{"compound": "GeSe2Sn", "space_group": "No. 26", "system": "2D sheet, 2 monolayers", "method": "HSE06@PBE", "remark": "doubtful", "electron affinity [eV]": 3.76}
{"compound": "boron nitride (BN)", "space_group": "No. 187", "system": "Ge-on-B substitution (site 2 of 2), 1 in every 18 substituted", "method": "HSE06@PBE", "computed largest E_g near the Fermi energy [eV]": 2.172, "computed E_gap (HOMO-LUMO) [eV]": 1.711, "M_tot per cell [Bohr magnetons]": 1, "maximum local spin moment [Bohr magnetons]": 0.195, "lab value": "undoped BN (P-6m2): optical gap 6.04 eV (deep-UV cryogenic micro-photoluminescence of the exciton)"}
{"compound": "ZrBeSi", "space_group": "P63/mmc", "system": "neutral Si vacancy, 24-atom cell", "method": "PBEsol", "remark": "doubtful", "M_tot per cell [Bohr magnetons]": 0.490, "maximum local spin moment [Bohr magnetons]": 0.027}
{"compound": "BeTe", "space_group": "F-43m", "system": "(110) surface, 9.9 Å film", "method": "r2SCAN+D4", "computed lowest direct band-gap energy E_dir [eV]": 2.682, "lab value": "bulk BeTe (F-43m): smallest direct gap 4.1 eV (298 K)"}
{"compound": "HfGeZr2O8", "space_group": "P-42m", "method": "PBE", "ΔH_f [eV/atom]": -3.00}
{"compound": "Al3C3Sc", "space_group": "No. 194", "system": "Sn-on-Al substitution (4-fold site), 1 in every 18 substituted", "method": "r2SCAN", "a-axis length [Å]": 3.360, "unit cell dimension c [Å]": 16.84, "average distance from the impurity site to the 4 nearest atoms [Å]": 2.176, "relative change in mean atomic volume [%]": 1.540}
{"compound": "Ga3O7P", "space_group": "No. 160", "system": "F-on-O substitution (1-fold site), 1 in every 21 substituted", "method": "PBEsol", "a-axis length [Å]": 7.990, "unit cell dimension c [Å]": 6.856, "avg. dopant–NN distance [Å]": 1.645, "relative change in mean atomic volume [%]": 3.243}
{"compound": "O4TiV(100)", "space_group": "No. 65", "system": "film 6.4 angstroms in thickness", "method": "PBE", "remark": "doubtful: it includes the strain energy of another functional's geometry", "specific surface energy [J m-2]": 0.18}
{"compound": "cubic magnesium stannide(111)", "system": "film 15.6 angstroms in thickness", "method": "PBEsol", "IP [eV]": 3.37}
{"compound": "Ge2SiSn", "space_group": "No. 156", "method": "PBEsol", "a-axis length [Å]": 4.107, "unit cell dimension c [Å]": 20.35}
{"compound": "MoS4W", "system": "neutral W-on-Mo antisite in a sheet, supercell size: 36 atoms", "method": "PBE", "vertical height h between the lowest and highest atoms [Å]": 3.140, "mean radial displacement of the defect's first coordination shell (positive outward) [Å]": 0.000, "maximum displacement of a host atom from its unrelaxed position [Å]": 0.006}
{"compound": "Br8HfZr", "space_group": "No. 3", "method": "PBE+D3(BJ)", "remark": "doubtful", "effective mass of electrons [m0]": 5.28}
{"compound": "CdK2Se4Si(100)", "space_group": "No. 82", "system": "film 7.5 angstroms in thickness", "method": "PBE", "mean distance to the closest neighbouring atom [Å]": 2.583, "film thickness t from the outermost nuclear positions [Å]": 6.249, "smallest interatomic separation [Å]": 2.210}
{"compound": "As5Ga3In3P", "space_group": "No. 25", "system": "neutral As vacancy (site 1 of 3), supercell size: 24 atoms", "method": "r2SCAN", "remark": "doubtful: the moment doesn't fit the electron count, so bands are partly filled on this k-mesh", "M_tot per cell [Bohr magnetons]": 0.898, "maximum local spin moment [Bohr magnetons]": 0.118}
{"compound": "W2Mo", "space_group": "P-3m1", "system": "(10-10) surface, 15.4 Å film", "method": "PBE", "D(E) averaged from about 0.2 eV below to about 0.2 eV above E_F [states/eV per atom]": 0.586}
{"compound": "Ta2CuAl", "space_group": "Pmmm", "method": "PBEsol", "bulk modulus K [GPa]": 182}
{"compound": "PdPt(110)", "space_group": "No. 141", "system": "film 5.6 angstroms in thickness", "method": "PBE", "mean distance to the closest neighbouring atom [Å]": 2.689, "film thickness t from the outermost nuclear positions [Å]": 4.148, "smallest interatomic separation [Å]": 2.673}
{"compound": "niobium oxide phosphate (NbPO5)", "space_group": "No. 129", "method": "LAK", "effective mass of electrons [m0]": 1.78}
{"compound": "Sr4Se3S", "space_group": "Pm-3m", "system": "neutral S interstitial, 32-atom cell, from the pure elements", "method": "PBE", "ΔE_f [eV]": 0.93}
{"compound": "CGe2Si", "space_group": "No. 25", "system": "P-on-C substitution, dopant: P, 25%", "method": "PBEsol", "remark": "doubtful: the cells may differ in a second way, such as a distortion that only some of them made, so their differences needn't come from the stated change", "D(E) averaged from about 0.4 eV below to about 0.4 eV above E_F [states/eV per atom]": 0.191}
{"compound": "Pr2O3", "space_group": "P-3m1", "method": "PBEsol", "D(E) averaged from about 0.2 eV below to about 0.2 eV above E_F [states/eV per atom]": 2.182, "electron spin polarization in an energy window around E_F [%]": 100, "maximum local spin moment [Bohr magnetons]": 1.857}
{"compound": "AuBi2CuFe2(001)", "space_group": "No. 115", "system": "film 7.6 angstroms in thickness", "method": "PBE", "specific surface energy [J m-2]": 0.42}
{"compound": "InGa5As6", "space_group": "Cm", "method": "PBEsol", "average volume per atom [Å³ per atom]": 23.8}
{"compound": "Mo3PtSe8", "space_group": "No. 25", "method": "rVV10", "D(E) averaged from about 0.4 eV below to about 0.4 eV above E_F [states/eV per atom]": 0.367}
{"compound": "As2BiCs3F18", "space_group": "No. 147", "method": "PBEsol+D3(BJ)", "remark": "doubtful: it includes the strain energy of another functional's geometry", "ΔH_f [eV/atom]": -2.48}
{"compound": "Pt2GeSi", "space_group": "P21/m", "system": "(010) surface, 5.5 Å film", "method": "PBEsol", "WF [eV]": 4.83}
{"compound": "yttrium niobate (YNbO4)", "space_group": "No. 4", "method": "r2SCAN", "remark": "without LO-TO splitting", "highest-frequency Γ mode without LO–TO splitting [cm^-1]": 768, "lab value": "YNbO4 (M fergusonite (monoclinic), C2/c): highest zone-centre phonon 832 cm⁻¹ (Raman-active modes only, Raman spectroscopy)"}
{"compound": "CdSnI4", "space_group": "C2/m", "method": "rev-vdW-DF2", "ΔH_f [eV/atom]": -0.84}
{"compound": "Sr2MnO4", "space_group": "I4/mmm", "system": "(001) surface, 18.8 Å film", "method": "AM05", "remark": "not the ground state", "maximum local spin moment [Bohr magnetons]": 2.640}
{"compound": "S4VW", "system": "neutral vanadium vacancy in a sheet, 36-atom host supercell, chemical potentials taken from the elemental phases", "method": "SevenNet-0 (machine-learned potential)", "ΔE_f [eV]": 4.42}
{"compound": "orthorhombic tin monoselenide", "space_group": "No. 62", "system": "2D sheet, 2 monolayers", "method": "LAK", "remark": "doubtful", "effective mass of electrons [m0]": 0.16}
{"compound": "SSe3W2", "space_group": "No. 31", "system": "2D sheet, number of layers: 1", "method": "r2SCAN+D3(BJ)", "remark": "doubtful", "electron affinity [eV]": 3.85}